RuPt (space group P4/mmm) | PET-OMAD-S (machine-learned potential) | bulk modulus 301 GPa
Cu₄As (space group I4/m) | SOGGA | volume 12.2 Å³ per atom
diarsenic trioxide (space group Pnma) | rVV10 | volume 14.2 Å³ per atom [lab value: As2O3 (P21/c): volume = 16.56 Å³/atom (diffraction)]
Ta₂TiNi (space group P4mm) | WC | density of states within about 0.2 eV of the Fermi level 0.822 states/eV per atom | mean Fermi velocity 2.145 10⁵ m/s
TiPdNi₂Ge₂ (space group P4mm) | DFT (r2SCAN) | formation energy -0.45 eV per atom
YRu2AlSi (space group I4mm) | DFT (r2SCAN) (remark: doubtful) | resistivity at 300 K 34.9 μΩ cm
CdZn₂S₃ (space group I4̄m2), -1.5% biaxial strain in the (001) plane | DFT-PBEsol | energy relative to the unstrained cell 2.483 meV/atom | mean in-plane stress, positive in tension -1.175 GPa
TiNiPt₃ (space group Cm) | DFT-PBEsol | calculated band gap 0.00 eV
Y₃PtAl₃Sn₂ (space group P6̄2m) | MS2 | volume 21.7 Å³ per atom
Rb₂H₄SeSI₂ (space group Pmm2) | HSE06+BSE | binding energy of the lowest direct exciton 1.305 eV | refractive index at 589 nm with excitons 1.932
Ga₂Al₂Te₃S₃ (space group Cm) | rVV10 | lattice constant a 20.31 Å | lattice constant b 3.951 Å | lattice constant c 6.282 Å | density 4.432 g/cm³ | mean distance to the nearest neighbour 2.439 Å | β of the conventional cell 91.46 °
pyrite-type germanium oxide | hybrid DFT (HSE06) | calculated band gap 3.09 eV [lab value: GeO2 (amorphous): optical gap = 5.63 eV]
nickel carbodiimide (space group P6̄m2) | AM05 | net magnetic moment 0.00 μB per atom
Na₂Ga₂OSe₃ (space group C2), +0.5% uniaxial strain along [010] | DFT-PBEsol (remark: without LO-TO splitting) | highest zone-center phonon frequency 603 cm⁻¹
Mg₂Zn₄S₅Te (space group P3) | hybrid DFT (HSE06) | formation energy -1.09 eV per atom
MgCdS₂ (space group P4̄m2) | HLE17 | calculated band gap 3.16 eV
Mg₂Y₃Al (space group P3̄m1) | r²SCAN+SOC | density of states within about 0.2 eV of the Fermi level 0.869 states/eV per atom
K₂AlTlTe₄ (space group I4̄2m) | SevenNet-0 (machine-learned potential) | formation energy -0.69 eV per atom
CaRh3Sn2 (space group P6mm) | PET-OMat-S (machine-learned potential) | bulk modulus 101 GPa
GST124 (space group R3m), +1.5% shear strain between [1-100] and [0001] | rVV10 | energy relative to the unstrained cell 0.264 meV/atom | shear stress 0.176 GPa
Hf₃TiP₄ (space group P3m1), at 5 GPa | r²SCAN-L | density of states within about 0.2 eV of the Fermi level 0.296 states/eV per atom
Cs₂Te₅ (space group C2/m), on the lattice of Rb2Te5 | r²SCAN+SOC | calculated band gap 0.58 eV
Ag2Au2SnPbO4 (space group C2) | DFT (r2SCAN) (remark: doubtful) | hole mass (harmonic mean over directions) 0.499 m_e
europium polonide (space group Fm3̄m) | PBEsol+U | largest spin moment on one atom 6.747 μB